DFT results

Within PBE, Cd2SnO4 (Fd-3m) is found to have a mean atomic volume of 14.5 A^3/atom. In the lab, Cd2SnO4 (Pbam) shows a volume of 12.51 Å³/atom (diffraction).